HSE06 gives pyrite-type GeO2 a computed band gap of 3.06 eV. Measurements on GeO2 (rutile, P42/mnm) find a band gap of 4.68 eV (10 K, optical absorption). HSE06 predicts that Zr5Mg2O12 [P-1, triclinic] has a computed band gap of 5.65 eV. r2SCAN gives NbCa5N5 [Pbcm, orthorhombic] a computed band gap of 1.98 eV. HSE06 gives perovskite MgGeO3 [Pnma] a computed band gap of 5.08 eV. In experiments on MgGeO3 (Pbca), the optical gap is 5.68 eV (polycrystal, 295 K, diffuse reflectance). HSE06 gives AlScN2 [Pna21, orthorhombic] a computed band gap of 4.30 eV. HSE06 predicts that HfS2Br2 [C2/m] has a computed band gap of 2.60 eV. HSE06 gives RbBaBr3 [R3c] a computed band gap of 5.69 eV. HSE06 gives Hg3WO6 [P-1] a computed band gap of 2.32 eV. HSE06 gives V2ZrCaO8 [I-4m2, tetragonal] a computed band gap of 4.07 eV. an optimally tuned hybrid with spin-orbit coupling gives Al2ZnGeN4 [I-42m, tetragonal] a computed band gap of 4.67 eV. HSE06 predicts that 1T-ZrS2 [P-3m1] has a computed band gap of 1.67 eV. Experimentally, it has a band gap of 1.82 eV. r²SCAN+U predicts that lepidocrocite (FeO2H) [Cmc21, orthorhombic] has a computed band gap of 2.32 eV. HSE06 gives Sn2Bi2Te5 [P-3m1, trigonal] a computed band gap of 0.80 eV. r2SCAN gives SnInTe [R-3m, rhombohedral] a computed band gap of 0.13 eV. r²SCAN+rVV10 gives Au3Ba2Si [Fmmm, orthorhombic] a computed band gap of 0.00 eV. HSE06 gives Hg5Se4S [R3m] a computed band gap of 0.00 eV.